DFT results

C6H6IP in P21/m (-2.4% uniaxial strain along [010], other dimensions held) was studied in HSE06+D3, where its avg. NN distance r_NN equals 1.247 Å, its shortest P–neighbor distance in the first coordination shell equals 1.716 Å and its maximum distance from P to its first-shell neighbors equals 1.722 Å.
Within r²SCAN+D3(BJ), TaMo2S3Se3 in Cm (+1% biaxial strain in the (001) plane) is found to have a maximum distance from Ta to its first-shell neighbors of 2.578 Å and a (001) out-of-plane strain of -0.314 %.
tetragonal ordered GaP0.4As0.6 in I-4m2 was studied in hybrid DFT (HSE06), where its calculated smallest direct gap equals 1.907 eV. In experiments on GaP0.4As0.6 (alloy, F-43m), the band gap is 1.91 eV (300 K).
orthorhombic BiNS2F6 in Cmmm was studied in evGW0@r²SCAN, where its calculated E_g equals 5.61 eV.
Within hybrid DFT (HSE06), tetragonal lead sulfide PbS in I4/mmm is found to have a calculated smallest direct gap of 1.933 eV. As measured, PbS (rocksalt, Fm-3m) has a smallest direct gap of 0.41 eV (300 K, direct).
Within DFT (LDA), ZrCo6P4 in P-6m2 (-1.2% biaxial strain in the (10-10) plane) is found to have a density of states within about 0.4 eV of the Fermi energy of 0.664 states/eV per atom.
orthorhombic ordered Al0.4Ga0.6As in Imm2 was studied in GW (G0W0 from r²SCAN) (remark: doubtful: the k-points may have missed a band edge, or a crossing of bands), where its calculated E_g equals 1.96 eV. In experiments on Al0.4Ga0.6As (alloy, F-43m), the band gap is 1.92 eV (film, 296 K, band-edge photoluminescence peak energy, composition by AES).
Within DFT (r2SCAN), PbSi5 in Fmm2 (-1% uniaxial strain along [100]) is found to have an atomic volume of 24.0 Å^3/atom.